## PtCoO₂ delafossite, -2.25% equibiaxial strain in (0001)
DFT-LDA results
remark: doubtful
electronic density of states near the Fermi level (within about 0.2 eV): 0.229 states/eV per atom

## TiTaNb2Ni8 in R3m
r2SCAN meta-GGA results
enthalpy of formation: -0.2 eV/atom

## NbO₂ (niobium dioxide) in I4₁/a, -2.4% uniaxial strain parallel to [001]
r2SCAN meta-GGA results
average volume per atom: 12 A^3/atom

## InGa₂PSb₂ in Imm2, +2.4% uniaxial strain parallel to [100]
r2SCAN meta-GGA results
calculated lowest direct bandgap: 0.183 eV

## trigonal selenium
r2SCAN+D3(BJ) results
relative total energy (P3221 phase taken as zero): 0.00 meV atom⁻¹

## ordered Ga₀.₄Al₀.₆P in R3m
BLYP results
enthalpy of formation: -0.7 eV/atom

## Co (cobalt) in Fm-3m
DFT (PBEsol) results
electronic density of states near the Fermi level (within about 0.2 eV): 1.120 states/eV per atom
average electron speed at the Fermi level: 3.857 10⁵ m/s
degree of spin polarisation around E_F: -73.16 %
arithmetic mean of the Voigt and Reuss shear moduli: 120.4 GPa
E_VRH: 311.2 GPa
C11: 344.6 GPa
experimental value: Young's modulus 199.7 GPa (β (fcc), 298 K), C11 225 GPa (298 K); Co (P63/mmc): shear modulus 77.5 GPa (0 K)

## epsilon-Ag3Sn in Pmmn, +0.75% uniaxial strain along [100]
DFT (PBE) results
largest Ag–ligand distance in the first coordination shell: 3.060 Å
avg. transverse strain ε_T: -0.249 %

## ordered PtGe₀.₂₅Si₀.₇₅ in Pm
PET-OMat-S (machine-learned potential) results
remark: without LO-TO splitting
highest Γ-point phonon frequency: 392 1/cm

## InGa₄As₂Sb₃ in R3m
PET-OMat-S (machine-learned potential) results
enthalpy of formation: -0.2 eV/atom

## β-cristobalite silicon dioxide in I-42d
HSE06+D3(BJ) results
calculated electronic band gap: 7.5 eV
experimental value: SiO2 (amorphous, fused silica): band gap 9.0 eV (298 K)

## Zn5Ga in P-6m2, -4.5% uniaxial strain along [1-100]
DFT (PBEsol) results
avg. transverse strain ε_T: 1.996 %

## CuAgB₂H₈ in P3m1
DFT (PBEsol) results
electron band mass: 0.61 m_0

## tetragonal tin(II) fluoride, +1.5% uniaxial strain parallel to [001]
DFT (PBEsol) results
electron band mass: 0.66 m_0

## LiInFe₄O₈ in F-43m
DFT (PBEsol) results
remark: not the ground state; doubtful
maximum atom-resolved spin moment: 3.510 Bohr magnetons

## GaTe (gallium(II) telluride), ultrathin sheet, in-plane uniaxial ε = +3%, ⊥ shortest lattice translation
HSE06 hybrid DFT results
ionization potential (IP): 5.7 eV

## HgZnSTe in R3m
PET-MAD-S 1.6 (machine-learned potential) results
lowest zone-center optical phonon frequency (negative if imaginary): 32.52 1/cm

## PtNiGeSi in Pm
DFT (PBE) results
electronic density of states near the Fermi level (within about 0.2 eV): 0.363 states/eV per atom

## GdPd in Cmcm
DFT (PBEsol) results
average volume per atom: 22 A^3/atom
experimental value: volume 22.41 Å³/atom (diffraction)

## Ga₃O₄ in Fd-3m
DFT (PBE) results
average volume per atom: 11 A^3/atom

## Co3Ni in P2/m
EAM (force field) results
K_0: 215 GPa

## PdAu in Fd-3m
MACE-MPA-0 (machine-learned potential) results
average volume per atom: 17 A^3/atom

## marcasite-type ruthenium diantimonide in Pnnm, -1.5% equibiaxial strain in (100)
PET-OMat-S (machine-learned potential) results
lowest zone-center optical phonon frequency (negative if imaginary): 85.94 1/cm

## alpha-titanium
DFT (PBEsol) results
mass per unit volume: 4.763 g/cm3
average nearest-neighbor distance: 2.840 Å
lattice constant a: 2.897 Å
unit-cell edge length c: 4.591 Å
⟨d⟩ from the Ti site to its 12 NNs: 2.869 Å
experimental value: density 4.51 g/cm³ (α, hexagonal close-packed, 298 K), a = 2.95, c = 4.686 Å

## CuAlCr4S8 in F-43m, -0.5% biaxial strain in the (111) plane
DFT (PBE) results
maximum atom-resolved spin moment: 2.896 Bohr magnetons
ΔE vs. the undeformed cell: 0.537 meV atom⁻¹
direction-averaged in-plane stress σ_ip (positive for tension): -0.874 GPa
experimental value: unstrained CuAlCr4S8 (F-43m): ordered moment 2.2 μB (for Cr, 2 K, powder neutron diffraction)

## HfZrO4 in Pc, at 1.5 GPa
PET-OMAD-S (machine-learned potential) results
average volume per atom: 11 A^3/atom

## Ca3BN3 in P4/mmm, +2.25% uniaxial strain along [100], other dimensions held
DFT (PBEsol) results
ΔE vs. the undeformed cell: 3.620 meV atom⁻¹
uniaxial tensile stress (negative in compression): 3.720 GPa

## HfTa₂C₃ in C2/m, +3% axial strain along [010] at fixed cross-section
DFT (PBE) results
electronic density of states near the Fermi level (within about 0.4 eV): 0.292 states/eV per atom
ΔE vs. the undeformed cell: 17.12 meV atom⁻¹
uniaxial tensile stress (negative in compression): 15.48 GPa

## Ta₅MoC₆ in C2/m
DFT (PBEsol) results
enthalpy of formation: -0.5 eV/atom

## LuNbO₄ (lutetium niobate) in P2₁
r2SCAN meta-GGA results
remark: doubtful
m_h* (harmonic average over directions): 2.355 m_0

## In₂Al₃P₄As in R3m, fixed Ga₂Al₃P₄As cell
DFT (PBEsol) results
remark: without LO-TO splitting
highest Γ-point phonon frequency: 501 1/cm

## rock-salt BaS in Fm-3m
DFT (PBEsol) results
lattice constant a: 6.362 Å
mass per unit volume: 4.369 g/cm3
average nearest-neighbor distance: 3.181 Å
min. S–1NN distance: 3.181 Å
largest S–ligand distance in the first coordination shell: 3.181 Å
experimental value: a = 6.37 Å (rocksalt, 298 K), density 4.25 g/cm³ (given as specific gravity)